Ca4ZrPd5 (P4/mmm, #123) by r2SCAN+D3(BJ)-ATM → computed bandgap energy 0.00 eV
In7GaSe6S2 (P1, #1), neutral antisite Ga on the In sublattice (site 6 of 7), relative to the pure elements, supercell of 32 atoms by DFT (LDA) (remark: doubtful: it includes the strain energy of another functional's geometry) → defect formation enthalpy ΔHf 0.08 eV
InGa4Te7 (Pmn2_1, #31), neutral Ga vacancy (site 1 of 2), 24 atoms/cell by DFT-HSE06 → computed widest gap in the density of states around EF 0.450 eV, computed HOMO-LUMO gap 0.000 eV
Sb3AsS6 (Pmc21), sheet, 1 layer by DFT (LDA) (remark: doubtful) → IP 5.85 eV
NaAgF2 (P6_3/mmc, #194), neutral Ag vacancy, 32 atoms/cell by DFT-HSE06 → computed widest gap in the density of states around EF 1.729 eV, computed HOMO-LUMO gap 1.130 eV, total spin moment per cell 1 μB, maximum local spin moment 0.590 μB
HgMg2ZnTe4 (Pmm2, #25) by DFT-HSE06 → directional harmonic mean hole mass ⟨1/mh*⟩⁻¹ 0.329 m₀, mixing energy relative to HgZn3Te4 and HgMg3Te4 in the Pmm2 structure 7.216 meV/atom
vacancy-ordered double perovskite Rb2SnBr6 (Fm-3m, #225) by DFT-r2SCAN → lattice parameter along the a axis 10.76 Å, D_calc 4.104 g cm⁻³, ⟨dNN⟩ 2.885 Å, mean nearest-neighbour distance of Br 2.622 Å [lab value: a = 10.678 Å (powder X-ray diffraction)]
tetragonal PbTiO3, substitutional Fe impurity at the Pb site, sublattice concentration 1/8 by DFT-r2SCAN (remark: doubtful: the run may have ended in a false, metastable or unconverged electronic or spin state) → computed widest gap in the density of states around EF 0.892 eV, computed HOMO-LUMO gap 0.124 eV
LuCd8S9 (Cm, #8), middle pair by PET-OMat-S (machine-learned potential) → pair association energy (negative favors association) 0.874 eV
YB4 (P4/mbm, #127), substitutional Ca impurity at the Y site, sublattice concentration 1/8 by DFT-r2SCAN → substitutional energy 0.96 eV
Sc5GeTe5 (C2/m, #12), (1 0 0) face, 6.0 Å thick layer by r2SCAN+SOC (remark: doubtful: it includes the strain energy of another functional's geometry) → surface energy γ 1.01 J m-2
CdCu5As2S6Se2 (Pm, #6), far configuration by DFT-r2SCAN → density of states within about 0.4 eV of the Fermi energy 0.286 states/eV per atom, pair association energy (negative favors association) -0.151 eV
Cu2In2S3Te (C2, #5) by GW (G0W0@HSE06) → computed widest gap in the density of states around EF 0.775 eV, computed HOMO-LUMO gap 0.775 eV
Ca3Ag2Ge4 (C2/m, #12), substitutional Sb impurity at the Ge site (3-fold site), sublattice concentration 1/12 by DFT-PBEsol → density of states within about 0.4 eV of the Fermi energy 0.366 states/eV per atom
RbAlO2 (I-42d, #122), (1 1 0) face, 11.9 Å thick layer by DFT-HSE06 → IP 5.57 eV
RhCo2Ni3Al6 (Amm2, #38), substitutional Pd impurity at the Co site (site 2 of 2), sublattice concentration 1/4 by DFT-PBEsol → density of states within about 0.4 eV of the Fermi energy 0.503 states/eV per atom, spin polarization near EF 1.32 %, maximum local spin moment 0.323 μB
Hg2ZnSe3 (P3m1), neutral Hg vacancy (site 1 of 2), 24-atom cell by SCAN (remark: doubtful: the moment doesn't fit the electron count, so bands are partly filled on this k-mesh) → total spin moment per cell 0.778 μB, maximum local spin moment 0.098 μB
IrSnSe4 (C2/m, #12), two-dimensional crystal, number of layers: 1 by HSE06+D3(BJ) → computed bandgap energy 0.00 eV
InGa2AlS6 (C2/c) by r2SCAN+SOC → atomic volume 20.4 A^3/atom
Mn2SCl2 (C2/m), Cr substituting for Mn, 1 in 12 by DD-r2SCANH (remark: doubtful) → computed widest gap in the density of states around EF 2.901 eV
In6Al2P7Sb (R3m, #160), neutral antisite P on the In sublattice (site 4 of 6), relative to the pure elements, supercell of 48 atoms by r2SCAN+D3(BJ)-ATM → defect formation enthalpy ΔHf 1.07 eV
Sc2Zr3Zn2 (R3m, #160), (11-20) face, 7.2 Å thick layer by DFT-r2SCAN → electron work function 3.85 eV
SrNbIr2Al (I-4m2, #119), substitutional W impurity at the Nb site, sublattice concentration 1/5 by SG4 → density of states within about 0.4 eV of the Fermi energy 0.792 states/eV per atom
Hf5Te4 (I4/m, #87), substitutional Ba impurity at the Hf site (12-fold site), sublattice concentration 1/15 by DFT-PBEsol → density of states within about 0.4 eV of the Fermi energy 0.577 states/eV per atom